K3Zn(NO3)Cl4 (Pnma): theory against experiment

Volume
- calculated, r²SCAN+rVV10: 21.45 Å³/atom
- calculated, DFT-r2SCAN: 22.37 Å³/atom
- experiment: 22.64 Å³/atom (293 K, diffraction)